In experiments on unstrained TiO2 (rutile, P42/mnm), the electronic permittivity is 7 (single crystal, direction not clearly stated) and the refractive index is 2.584 (at 618 nm). When rutile TiO2 [P42/mnm] (+4.5% shear strain between [100] and [001]) is calculated with DFT-PBEsol, the mean electronic dielectric constant ε<sub>∞</sub> is 7.985 and the long-wavelength refractive index n<sub>∞</sub> averaged over polarisation directions is 2.826.
When unstrained NaOH (orthorhombic, Cmcm) is measured, the refractive index is 1.472 (at 589 nm, greatest principal value). We ran PBE+D3(BJ) on monoclinic NaOH (-1% uniaxial strain parallel to [100]) and found that its mean electronic dielectric constant ε<sub>∞</sub> is 2.338 and its long-wavelength refractive index n<sub>∞</sub> averaged over polarisation directions is 1.529.
We ran DFT (r2SCAN) on BC<sub>2</sub>N [P222<sub>1</sub>] (ε<sub>biax</sub> = -2.4% in the (010) plane) and found that its mean electronic dielectric constant ε<sub>∞</sub> is 5.430.
When Ag2ClBr [R-3m] (+3% biaxial strain in the (0001) plane) is calculated with DFT-PBE (remark: doubtful), the mean electronic dielectric constant ε<sub>∞</sub> is 5.425.
Measurements on SiC (F-43m) find an electronic permittivity of 6.38 (3C, infrared transmission) and a refractive index of 2.7104 (β, at 467 nm). Measurements on SiC (phase not stated) find a size of the birefringence of 0.043 (single crystal, at 589 nm). We ran DFT-PBEsol on 3C-SiC [F-43m] and found that its mean electronic dielectric constant ε<sub>∞</sub> is 7.057, its long-wavelength refractive index n<sub>∞</sub> averaged over polarisation directions is 2.656 and its n<sub>e</sub> − n<sub>o</sub> is 0.000.
Experiment gives PbTiO3 (P4mm) an electronic permittivity of 6.25. Experiment gives PbTiO3 (tetragonal, P4mm) a refractive index of 2.75 (at 589 nm). We ran DFT-PBE on PbTiO<sub>3</sub> [R32] (remark: doubtful) and found that its mean electronic dielectric constant ε<sub>∞</sub> is 8.161 and its long-wavelength refractive index n<sub>∞</sub> averaged over polarisation directions is 2.857.
In experiments on Al0.5Ga0.5N (alloy, P63mc), the electronic permittivity is 4.4 (film, in the basal plane, infrared ellipsometry). We ran DFT (r2SCAN) on GaAlN<sub>2</sub> [Pmc2<sub>1</sub>] and found that its mean electronic dielectric constant ε<sub>∞</sub> is 4.760 and its long-wavelength refractive index n<sub>∞</sub> averaged over polarisation directions is 2.182.
We ran r2SCAN+D3(BJ) on K<sub>3</sub>NbO<sub>8</sub> [I-42m] and found that its mean electronic dielectric constant ε<sub>∞</sub> is 2.664, its long-wavelength refractive index n<sub>∞</sub> averaged over polarisation directions is 1.632 and its n<sub>e</sub> − n<sub>o</sub> is 0.005.
Experimentally, AlN (P63mc) has an electronic permittivity of 4.6 and a refractive index of 2.11 (at 1550 nm, 300 K). When wurtzite AlN [P63mc] is calculated with PBE+D3, the mean electronic dielectric constant ε<sub>∞</sub> is 4.554, the long-wavelength refractive index n<sub>∞</sub> averaged over polarisation directions is 2.134 and the n<sub>e</sub> − n<sub>o</sub> is 0.051.
When KLaSn2O6 [Amm2] (on the lattice of KLaTi2O6) is calculated with DFT-PBEsol, the mean electronic dielectric constant ε<sub>∞</sub> is 4.166 and the long-wavelength refractive index n<sub>∞</sub> averaged over polarisation directions is 2.041.
When LiInO<sub>2</sub> [P-6m2] is calculated with DFT-PBE (remark: doubtful), the mean electronic dielectric constant ε<sub>∞</sub> is 4.799 and the long-wavelength refractive index n<sub>∞</sub> averaged over polarisation directions is 2.191.
We ran DFT-PBEsol on defect chalcopyrite HgAl<sub>2</sub>Se<sub>4</sub> [I-4] (ε<sub>biax</sub> = +3% in the (110) plane, all other strains zero) (remark: doubtful) and found that its mean electronic dielectric constant ε<sub>∞</sub> is 7.281 and its long-wavelength refractive index n<sub>∞</sub> averaged over polarisation directions is 2.698.
We ran DFT (LDA) on Mg<sub>3</sub>CTe [Pm-3m] (remark: doubtful) and found that its mean electronic dielectric constant ε<sub>∞</sub> is 12.09.
Experimentally, CdS (P63mc) has an electronic permittivity of 5.31 (wurtzite) and a refractive index of 2.529 (wurtzite). We ran DFT-PBE on wurtzite CdS [P63mc] (remark: doubtful) and found that its mean electronic dielectric constant ε<sub>∞</sub> is 6.169 and its long-wavelength refractive index n<sub>∞</sub> averaged over polarisation directions is 2.484.
When LiI (Fm-3m) at ambient pressure is measured, the electronic permittivity is 3.8 and the refractive index is 1.96 (at 470 nm, Eu-activated). We ran DFT-PBE on LiI [Fm-3m] (at 1 GPa) and found that its mean electronic dielectric constant ε<sub>∞</sub> is 4.253, its long-wavelength refractive index n<sub>∞</sub> averaged over polarisation directions is 2.062 and its n<sub>e</sub> − n<sub>o</sub> is 0.000.
Experimentally, unstrained GaN (hexagonal, P63mc) has an electronic permittivity of 5.35 (298 K). Experimentally, unstrained GaN (wurtzite, P63mc) has a refractive index of 2.33 (visible range). When GaN (ε<sub>biax</sub> = +2.4% in the (11-20) plane) is calculated with DFT-PBE (remark: doubtful), the mean electronic dielectric constant ε<sub>∞</sub> is 6.314 and the long-wavelength refractive index n<sub>∞</sub> averaged over polarisation directions is 2.513.